Computed values

tetragonal TlInTe2 (space group I4/mcm, No. 140), under 1.5 GPa pressure; DFT (r2SCAN); lowest zone-centre optic mode frequency (negative when imaginary) 23.87 cm^-1; lattice thermal conductivity at 300 K, averaged over x, y and z 0.655 W m-1 K-1; κL perpendicular to c at 300 K 0.397 W m-1 K-1; c-axis lattice thermal conductivity at 300 K 1.173 W m-1 K-1; mean κ_lat of the monoisotopic crystal at T = 300 K 0.659 W m-1 K-1; vs experimental value: TlInTe2 (I4/mcm) at ambient pressure: thermal conductivity 0.46 W/(m K) (303 K, lattice part); TlInTe2 (TlSe type, I4/mcm) at ambient pressure: thermal conductivity 0.5 W/(m K)
NiCuTe (space group F-43m); DFT (PBEsol); lowest zone-centre optic mode frequency (negative when imaginary) 126.5 cm^-1
monoclinic ordered Mg0.8Zn0.2S0.2Se0.2Te0.6 (space group Cm, No. 8); MACE-MPA-0 (machine-learned potential); lowest zone-centre optic mode frequency (negative when imaginary) 48.78 cm^-1
Zr5Al (space group Cmmm); hybrid DFT (HSE06); lowest zone-centre optic mode frequency (negative when imaginary) 105.7 cm^-1
stannite-type CuZn2GaSe4; DFT (PBEsol); lowest zone-centre optic mode frequency (negative when imaginary) 65.18 cm^-1; lattice thermal conductivity at 300 K, averaged over x, y and z 11.07 W m-1 K-1; κL perpendicular to c at 300 K 10.92 W m-1 K-1; c-axis lattice thermal conductivity at 300 K 11.37 W m-1 K-1; mean κ_lat of the monoisotopic crystal at T = 300 K 11.32 W m-1 K-1
Mg2Mn2S3Se (space group R3m); DFT (r2SCAN) (remark: not the ground state); lowest zone-centre optic mode frequency (negative when imaginary) 41.74 cm^-1
monoclinic ordered In0.5Al0.25Ga0.25P0.75As0.25 (space group Cm, No. 8), (010)-plane biaxial strain: -1%; DFT (PBEsol); lowest zone-centre optic mode frequency (negative when imaginary) 59.21 cm^-1
monoclinic ordered Cs0.25Rb0.25K0.5Cl (space group P2/m, No. 10); PET-OMat-S+D3(BJ) (machine-learned potential); lowest zone-centre optic mode frequency (negative when imaginary) 38.64 cm^-1
orthorhombic ordered In0.5Al0.5S (space group I2_12_12_1, No. 24); PET-OMAD-S (machine-learned potential); lowest zone-centre optic mode frequency (negative when imaginary) -53.64 cm^-1
Al4C2SSe (space group I-4), +1.8% shear strain between [100] and [001]; DFT (r2SCAN); lowest zone-centre optic mode frequency (negative when imaginary) 173.7 cm^-1; mean electronic dielectric constant ε∞ 6.326; directionally averaged long-wavelength refractive index 2.515
tetragonal ordered In0.75Ga0.25Bi (space group P-4m2, No. 115); DFT (LDA); lowest zone-centre optic mode frequency (negative when imaginary) 22.13 cm^-1
tetragonal Mg2GeO4 (space group I-42m, No. 121); DFT (PBEsol); lowest zone-centre optic mode frequency (negative when imaginary) 214.2 cm^-1; mean electronic dielectric constant ε∞ 2.878; directionally averaged long-wavelength refractive index 1.696; optical birefringence (extraordinary minus ordinary) 0.039; vs experimental value: Mg2GeO4 (Fd-3m): refractive index 1.769 (powder, at 589 nm, grain immersion in white light)